With r²SCAN+D3(BJ), we obtain for a sheet of VTe2 (R3m) (1 layer) a cleaving energy of 0.41 J/m².
Calculations on a nanosheet of Nb₄GeSe₈ (C2/m, #12) (layer number N = 1) with r²SCAN+rVV10 yield an electronic DOS in a window of about ±0.2 eV centered on the Fermi energy of 0.517 states/eV per atom.
With r2SCAN, we obtain for a (010) slab of SnAg₂Ba₂ (C2/c, #15) (film 6.3 angstroms in thickness) a surface energy γ of 0.65 J/m².
With PBEsol, we obtain for a (100) slab of AlGa₄Sb₅ (I4̄, #82) (film 19.4 angstroms in thickness) a surface energy γ of 0.70 J/m².
With HSE12+SOC, we obtain for MoScB₂ (Amm2, #38) an electronic DOS in a window of about ±0.4 eV centered on the Fermi energy of 0.260 states/eV per atom.
Calculations on a (010) slab of GaCuV₂ (P2₁/m, #11) (film 7.8 angstroms in thickness) with HSE06 yield an electronic DOS in a window of about ±0.2 eV centered on the Fermi energy of 0.439 states/eV per atom.
Calculations on CaAg2S2 (P-3m1) with LDA (remark: without LO-TO splitting) yield a highest optical phonon frequency at Γ of 268 1/cm.
With HSE06+D3(BJ), we obtain for Ge substituting for Sb in tetradymite-type Sb2SeTe2 (R-3m) (1 in 14) a computed widest gap in the density of states around EF of 0.399 eV and a computed energy gap between occupied and unoccupied states of 0.000 eV. Experiment gives undoped Sb2SeTe2 (R-3m) a band gap of 0.34 eV (296 K, optical transmission).